Within PBE, Ca3SbN (space group Pm-3m) (+2% uniaxial strain along [110], other dimensions held) is found to have a calculated Eg^dir of 0.415 eV.
ThTi2O6 (space group C2/m) (+3% uniaxial strain along [001]) was studied in PBEsol, where its min. optical phonon freq. at Γ (imag. as negative) equals 112.3 1/cm.
Within PBEsol, CuIn2Sn2 (space group C2/c) (+1% biaxial strain in the (100) plane) is found to have a unit-cell edge length a of 6.359 Å, a lattice parameter b of 11.61 Å, a lattice constant c of 6.282 Å, a crystallographic density Dx of 7.605 g/cm3, a mean nearest-neighbour distance of 2.728 Å and a shortest Sn nearest-neighbour distance of 2.705 Å.
cubic Si4GeC3 (space group P-43m) (+1% biaxial strain in the (001) plane) was studied in PBEsol, where its V/N equals 12.8 Å³ per atom.
Within PBEsol, trigonal BaAg2S2 (space group P-3m1) is found to have a hole conductivity effective mass (directional harmonic mean) of 0.339 m0.
hexagonal GaBAs2 (space group P-6m2) was studied in LDA, where its ΔHf equals 0.73 eV atom⁻¹.
orthorhombic Ge3Pb5O8 (space group Imm2) was studied in PBEsol, where its me* equals 0.35 m0.
hexagonal Cs2Zn2Cl3Br3 (space group P-6m2) (+2.4% biaxial strain in the (10-10) plane) was studied in PBEsol+D3(BJ), where its strain energy Es equals 4.459 meV atom⁻¹ and its half-trace of the in-plane stress tensor (compression negative) equals 1.040 GPa.
Within r²SCAN, hexagonal HfMoN2 (space group P-6m2) (at 5 GPa) is found to have a ΔV/V of -1.563 %.
Within vdW-DF-cx, tetragonal Ru3Rh2Al5 (space group P4/mmm) (+2% biaxial strain in the (100) plane) is found to have a calculated Eg of 0.00 eV.
AlIn3N4 (space group P-43m) was studied in PBEsol, where its me* equals 0.06 m0.
rhombohedral NaKTaNbO6 (space group R3) was studied in r2SCAN+rVV10, where its V/N equals 12.4 Å³ per atom.
Within PBEsol, hexagonal FePt (space group P-6m2) is found to have a ΔHf of -0.09 eV atom⁻¹. Measurements on FePt (P4/mmm) find a formation enthalpy of -46 kJ/mol (high-temperature direct synthesis calorimetry).
fcc Ru was studied in CHGNet 0.3.0 (machine-learned potential), where its V/N equals 14.0 Å³ per atom. Measurements on Ru (P63/mmc) find a volume of 13.57 Å³/atom (diffraction).
hexagonal Mo5Si3 (-2% uniaxial strain along [0001]) was studied in r²SCAN, where its electronic density of states near the Fermi level (within about 0.4 eV) equals 0.753 states/eV per atom, its strain energy Es equals 6.792 meV atom⁻¹ and its σ (uniaxial, tension positive) equals -7.351 GPa.
Within PBE0@PBE, tetragonal PbAgOF (space group P4/nmm) is found to have a calculated Eg of 2.80 eV.